Simulation summary

(0001) iron(III) oxide surface (space group R3̄c), film 4.4 angstroms in thickness | DFT (PBEsol) (remark: doubtful) | DOS within ~0.2 eV of E_F 0.822 states/eV per atom | spin polarisation near the Fermi level 26.31 % | highest spin moment of any atom 2.405 μ_B
(112̄0) Si₃CGe₂ surface (space group P3m1), film 7.3 angstroms in thickness | DFT (PBE) | work function φ 4.65 eV
CdZn₂O₃ (space group Cmc2₁), neutral O vacancy (site 2 of 3), 24-atom cell, μ_i = μ_i(pure element) | r2SCAN+D4 (remark: doubtful: it includes the strain energy of another functional's geometry) | formation energy E_f 3.42 eV
ZrGeTe4 (space group Cmc21), Sb substituting for Te (site 1 of 4), 1 in 24 | DFT-LDA (remark: doubtful: it includes the strain energy of another functional's geometry) | substitution energy E_sub 0.66 eV
Ga₃Al₂PSb₃As (space group Cm) | DFT (PBEsol) | atomic volume 26.0 Å^3/atom
TeSe₅ (space group P1), neutral Te on the Se site (site 2 of 6), 36-site supercell | PBE0@PBE (remark: doubtful: the k-points may have missed a band edge, or a crossing of bands) | calculated widest DOS gap near the Fermi level E_F 1.966 eV | calculated highest occupied to lowest unoccupied eigenvalue gap 1.966 eV
YHg (space group Pm3̄m) | SevenNet-0 (machine-learned potential) | atomic volume 26.1 Å^3/atom; vs expt.: volume 24.96 Å³/atom (diffraction)
WO3 (space group Pm-3m), neutral O vacancy, 32-atom cell, O-rich | DFT (PBE) | formation energy E_f 3.34 eV
MgHgZn₂S₄ (space group P3m1), S-site Cl (next to 3 Hg and 1 Zn), on 1 of 16 sublattice sites | DFT (PBE) | unit-cell edge length a 3.978 Å | cell length c 13.35 Å | ⟨d_NN⟩ (dopant site, 4-fold coordination) 2.739 Å | atomic volume change ΔΩ/Ω_0 1.561 %
Si₇Ge (space group P4̄3m) | r2SCAN meta-GGA | unit-cell edge length a 5.475 Å
SbAsF₆ (space group Pm), As-site Ge, on 1 of 4 sublattice sites | PBE+D3 | total spin moment m_s of the cell 1 μ_B | highest spin moment of any atom 0.477 μ_B
InAl3O6 (space group R3), Zr substituting for Al (site 1 of 3), 1 in 12 | DFT (PBEsol) | substitution energy E_sub 1.62 eV
InS (space group P63/mmc), sheet, 4 layers | DFT-LDA | electron affinity (EA) 5.23 eV
(112̄0) WC-type niobium nitride surface, film 13.2 angstroms in thickness | DFT (PBEsol) | DOS within ~0.2 eV of E_F 0.389 states/eV per atom
KO₃Br, (112̄0) slab, around 12 angstroms thick, outermost oxygen swapped out for selenium | PBEsol+D3 | electron affinity (EA) 3.37 eV
gallium antimonide | DFT (PBE) | unit-cell edge length a 6.214 Å | crystal density 5.300 g/cc | mean nearest-neighbor separation 2.691 Å | minimum nearest-neighbour distance 2.691 Å; vs expt.: a = 6.096 Å (300 K), density 5610 kg/m³ (zincblende, 298 K)
WSiC₂ (space group P6₃mc), Si-site Ga, on 1 of 8 sublattice sites | MS2 | DOS within ~0.4 eV of E_F 0.364 states/eV per atom
YGa₂ (space group P6/mmm), neutral Y vacancy, 24-site supercell | r2SCAN meta-GGA | DOS within ~0.4 eV of E_F 0.443 states/eV per atom
Li2MnO2 (space group P-3m1), N substituting for O, 25% N | revPBE | calculated widest DOS gap near the Fermi level E_F 0.561 eV | calculated highest occupied to lowest unoccupied eigenvalue gap 0.000 eV
Al4PAsSb2 (space group Cm) | HSE06 hybrid DFT | calculated band gap 1.15 eV
Mg₂Ge₃O₈, (100) slab, ca. 10 Å thick, in the ordered crystal's own setting, outermost Mg sites occupied by Sn | DFT (PBEsol) | IP 6.12 eV
Ta2VSi3C6 (space group P3m1), N substituting for C (next to 3 Si and 1 V), 4.17% N | DFT (PBE) | unit-cell edge length a 3.188 Å | cell length c 16.24 Å | ⟨d_NN⟩ (dopant site, 4-fold coordination) 1.965 Å | atomic volume change ΔΩ/Ω_0 -0.267 %
Y4CdAs4S (space group R3m), (11-20) surface, 6.8 Å film | PET-MAD-S 1.6 (machine-learned potential) | surface energy 0.75 J m⁻²
(001) Ni₂GeSi surface (space group P2₁/m), film 11.5 angstroms in thickness | DFT (PBE) | surface energy 1.35 J m⁻²
Sb₄S₃SeTe₂, two-dimensional (2D) nanosheet | DFT (PBE) | calculated widest DOS gap near the Fermi level E_F 0.657 eV | calculated highest occupied to lowest unoccupied eigenvalue gap 0.657 eV
wurtzite SiGe | PET-OMAD-S (machine-learned potential) | bulk modulus B_0 77 GPa
NaLiTiMoO6 (space group R3) | GW (G0W0@PBEsol) | calculated band gap 3.82 eV
zinc metastannate (space group C2/m) | HSE06@PBE | calculated band gap 3.22 eV; vs expt.: ZnSnO3 (R-3): band gap 3.7 eV (powder, optical absorption)
(010) MoMn surface (space group Cmmm), film 8.5 angstroms in thickness | DFT (PBEsol) | surface energy 2.88 J m⁻²
TiWS4 (space group Cm) | GFN1-xTB (tight binding) (remark: doubtful: it relaxed to a cell whose proportions differ from the given one's by over 8%) | DOS within ~0.4 eV of E_F 0.551 states/eV per atom
indium, (100) slab, around 8 Å in thickness | DFT (PBE) | work function φ 3.88 eV
GeSiO4 (space group Pmn21), (100) surface, 5.6 Å film | DFT (PBEsol) | mean nearest-neighbor separation 1.725 Å | slab thickness between the outermost nuclei 5.944 Å | minimum nearest-neighbour distance 1.680 Å